- ordered ZnGe0.5Si0.5N2 (P21), under +6.75% shear between [001] and [010]: GGA-PBEsol average electron effective mass 0.26 mₑ
- Zr3NbN4 (Pm-3m): GGA-PBE VRH Poisson's ratio 0.263, aggregate compressional wave velocity VP 7.858 km/s, polycrystalline shear wave velocity 4.458 km/s, elastic Debye temperature θD 648.4 K
- ordered CoGe0.5Si0.5 (P21/c): WC (remark: doubtful) mean density of states in a window of roughly ±0.4 eV centred on EF 0.650 states/eV per atom
- Li2CuAs (Fm-3m): PW91 (remark: doubtful: the cell is unstable against strain in DFT) elastic tensor component C11 36.14 GPa, elastic tensor component C12 61.84 GPa, elastic tensor component C44 59.43 GPa
- Fe2SbTe (P-6m2): PET-OMat-S (machine-learned potential) volume 18.1 Å³ per atom
- Zn3Ga (Immm), (001) in-plane biaxial strain of +1%: MACE-MPA-0 (machine-learned potential) volume 16.4 Å³ per atom
- NiAl3 (I4/mmm): BLYP mean density of states in a window of roughly ±0.2 eV centred on EF 0.502 states/eV per atom, Fermi velocity averaged over the Fermi surface 7.108 10⁵ m/s
- BiAlO3 (R3m), -1.2% biaxial strain in the (0001) plane: DFT-LDA volume 10.5 Å³ per atom
- selenium (C2/m), P = 1.5 GPa: r2SCAN+D3(BJ) theoretical bandgap 0.00 eV; vs lab value: Se (P3121) at ambient pressure: band gap 1.74 eV
- WVS4 (P-6m2): rev-vdW-DF2 volume 17.5 Å³ per atom
- ordered Cd0.75Zn0.25S (Cm), +1.2% [100] uniaxial strain: Stillinger-Weber (force field) volume 23.7 Å³ per atom
- InAlO3 (R3c), +0.5% biaxial strain in the (0001) plane: GGA-PBE relative change in the (0001) interplanar spacing -0.336 %
- ordered CdS0.5Se0.5 (Cm), ordered Cm structure with 50% unlike-atom pairs: revPBE (remark: doubtful: it includes the strain energy of another functional's geometry) E − E(Cm order, 44% unlike pairs) -0.977 meV per atom
- LiRh2As (Fm-3m): optB88-vdW volume 13.1 Å³ per atom
- CoVCrO4 (Imma): PBE+U lattice constant a 6.002 Å, b-axis lattice constant 6.021 Å, lattice constant c 8.539 Å
- GaAl2 (P-3m1), +3% [0001] uniaxial strain: r²SCAN mean density of states in a window of roughly ±0.2 eV centred on EF 0.359 states/eV per atom, Fermi velocity averaged over the Fermi surface 14.96 10⁵ m/s, E(ε) − E(0) 6.380 meV per atom, tension-positive uniaxial stress 3.604 GPa
- tetragonal perovskite barium titanate, +1% [001] uniaxial strain: TPSS (remark: doubtful) average electron effective mass 0.67 mₑ; vs lab value: BaTiO3 (P4mm): electron mass 6.5 m_e (n-type)
- PbSi3C (C2/m), in the SnSi3C lattice: GGA-PBE (remark: doubtful) mean density of states in a window of roughly ±0.2 eV centred on EF 0.362 states/eV per atom
- AuBi4 (Ccce), in the AuSn4 lattice: GGA-PBEsol mean NN distance 2.868 Å, average Bi-site bond length (4 nearest neighbors) 2.950 Å
- ceria (CeO2): PET-OMat-S (machine-learned potential) volume 13.6 Å³ per atom; vs lab value: volume 13.20 Å³/atom (diffraction)
- ordered SnZr0.5Ti0.5O3 (P4/mmm), in the Pb2ZrTiO6 lattice: HSEsol theoretical Eg (direct) 2.164 eV
- CuPdNiSn (F-43m), in the CuPdNiGa lattice: r2SCAN+rVV10 net magnetization 0.00 μB per atom
- Rb3Ge3Br2ClI6 (Cm), (001) in-plane biaxial strain of -0.75%: GGA-PBEsol average electron effective mass 0.12 mₑ
- MgAs2O6 (P42/mnm): GGA-PBE volume 10.2 Å³ per atom
- Li2Pb (Fd-3m): DFT-LDA K0 31 GPa
- HfWTi2O8 (Pm), -4.5% uniaxial strain along [100]: GGA-PBEsol volume 11.0 Å³ per atom
- La4CuAlO8 (C2/m): SevenNet-0 (machine-learned potential) formation energy -2.97 eV per atom
- TiTaNb2N4 (P4/mmm), at 1.5 GPa: GGA-PBE volume 10.5 Å³ per atom
- CoZnTe2 (P-4m2), (001) in-plane biaxial strain of -1.5%: r²SCAN net magnetization 0.00 μB per atom
- ordered Hf0.5Ti0.5Si0.75Ge0.25 (Pm), under +3.6% shear between [001] and [010]: GGA-PBE mean NN distance 2.544 Å, minimum first-shell distance around Ge 2.539 Å, longest center-to-vertex distance in the Ge coordination polyhedron 2.897 Å
- ordered In1.5Al1.5N2As (P3m1): PET-OMAD-S (machine-learned potential) formation energy -0.27 eV per atom
- MnFePtPd9 (P3m1), in the MnFePtNi9 lattice: GGA-PBE theoretical bandgap 0.00 eV